DFT results

crystal, space group, system, method, remark, result, expt.
monoclinic LiNaBi₂Te₄, P2/m, -, LDA, -, calculated smallest direct gap 1.120 eV, -
triclinic NO₂, P1̄, at p = 6 GPa, RS-DDH, -, calculated band gap 5.49 eV, -
triclinic Ti₃Au₃Zn₃Al₂Ga, P1̄, ordered P1̄ structure with 67% unlike-atom pairs, r2SCAN, -, volume 15.6 Å³ per atom, -
Ge2Ga2S5, P-3m1, "-3.6% biaxial strain in the (0001) plane, other dimensions held", rev-vdW-DF2, -, calculated band gap 0.00 eV, -
WS2, -, "sheet, +0.5% biaxial strain in its plane", GFN1-xTB (tight binding), without LO-TO splitting, highest zone-center phonon 447 cm⁻¹, -
InGaBi2, I-42d, -, PBEsol, -, density of states within about 0.2 eV of the Fermi level 0.082 states/eV per atom, -
cubic TiScO₃, Pm3̄m, -, PBEsol, without LO-TO splitting, highest zone-center phonon 716 cm⁻¹, -
orthorhombic WRu, Pmma, -, r2SCAN, -, volume 14.7 Å³ per atom, -
orthorhombic LaZn₂In, Cmcm, -, OFR2, -, density of states within about 0.2 eV of the Fermi level 0.357 states/eV per atom, -
rhombohedral SrCa₂Ga₄O₉, R32, -, r2SCAN, doubtful, hole mass (harmonic mean over directions) 1.605 m_e, -
NbRu5C4, P4/mmm, -, PBEsol, doubtful, density of states within about 0.2 eV of the Fermi level 0.622 states/eV per atom, -
rhombohedral MoNi₃, R3̄m, -, r2SCAN, -, density 9.411 g/cm³; mean distance to the nearest neighbour 2.503 Å; lattice constant a 2.584 Å; lattice constant c 24.90 Å; mean distance from the Ni site to its 12 nearest neighbours 2.557 Å, -
beta-GaSe, P63/mmc, -0.5% uniaxial strain along [0001], HSE06+D3, -, mean transverse strain -0.018 %, -
tetragonal W₂CoNiAl₄, P4/mmm, -, PBEsol, -, volume 13.3 Å³ per atom, -
monoclinic Sc₄PAsBi₂, P2/m, ε_biax = -3% in the (010) plane, r2SCAN, -, volume 22.3 Å³ per atom, -
EuCu2Si2, I4/mmm, at 4 GPa, PBEsol, -, volume 15.4 Å³ per atom, -
monoclinic LuAg₅, C2/m, -, SevenNet-0 (machine-learned potential), -, formation energy -0.15 eV per atom, -
trigonal Ca₂ZnO₃, P3̄m1, -, rigid-ion Morse (force field), -, shear modulus (Hill average) 54.50 GPa; Young's modulus (Hill average) 143.7 GPa; elastic constant C11 178.7 GPa; elastic constant C12 112.0 GPa; elastic constant C13 92.94 GPa; elastic constant C33 232.8 GPa, -
A15 Mo3Pt, Pm-3n, -, EAM (force field), -, volume 16.0 Å³ per atom, volume 15.50 Å³/atom (diffraction)
tetragonal BaZrO₃, I4/mcm, -, r2SCAN, -, volume 14.9 Å³ per atom, BaZrO3 (Pm-3m): volume 14.73 Å³/atom (diffraction)
anti-La2O3-type Mg₃N₂, -, ε_biax = -3% in the (112̄0) plane, HSE06, -, lattice constant a 3.355 Å; lattice constant c 5.475 Å; density 3.061 g/cm³; mean distance to the nearest neighbour 2.084 Å; shortest distance from Mg to its first shell of neighbours 2.031 Å; longest distance from Mg to its first shell of neighbours 2.413 Å, "unstrained Mg3N2 (Mn2O3 type, Ia-3): density 2.712 g/cm³"
FePtPd3Ir3, Pmm2, spins parallel, PBEsol+SOC, -, magnetic moment 0.41 μB per atom, -
tetragonal SrPd₂Si₂, P4/nmm, -, r2SCAN+D3(BJ)-ATM, -, density of states within about 0.2 eV of the Fermi level 0.426 states/eV per atom, -
tetragonal Ti₂Cr, I4/mmm, -, r2SCAN, -, lattice constant a 3.072 Å; lattice constant c 9.598 Å; density 5.417 g/cm³; mean distance to the nearest neighbour 2.586 Å; shortest distance from Cr to its first shell of neighbours 2.586 Å; longest distance from Cr to its first shell of neighbours 2.586 Å, -